{"formula": "ordered Mg₀.₃₇₅Zn₀.₆₂₅Te", "sg": "No. 25", "case": "Pmm2-type order, 25% pairs of dissimilar atoms", "xc": "HSE06@PBE", "calculated Eg^dir [eV]": 2.303}
{"formula": "Li₂NbSbO₆", "sg": "No. 146", "xc": "HSE06@PBE", "calculated Eg^dir [eV]": 4.751}
{"formula": "In5AlP6", "sg": "P-4m2", "case": "+2.4% uniaxial strain along [001]", "xc": "LAK", "calculated Eg^dir [eV]": 1.617}
{"formula": "CrSi2", "sg": "P6422", "case": "-2.4% uniaxial strain along [0001]", "xc": "GW (G0W0 from PBE)", "calculated Eg^dir [eV]": 0.614, "lab value": "unstrained CrSi2 (P6222): smallest direct gap 0.67 eV (optical absorption)"}
{"formula": "ordered Sn₀.₇₅Ge₀.₂₅O₂", "sg": "No. 3", "xc": "DFT-PBE", "calculated Eg^dir [eV]": 0.613}
{"formula": "KSrCO3F", "sg": "P-6m2", "xc": "DFT-PBEsol", "calculated Eg^dir [eV]": 4.215, "lab value": "optical gap 6.36 eV (single crystal, UV transmission cut-off wavelength)"}
{"formula": "CdI2-type HfS₂", "xc": "HSE06@PBE", "calculated Eg^dir [eV]": 2.808}
{"formula": "NaLaHf₂O₆", "sg": "No. 123", "xc": "DFT-HSE06", "calculated Eg^dir [eV]": 5.286}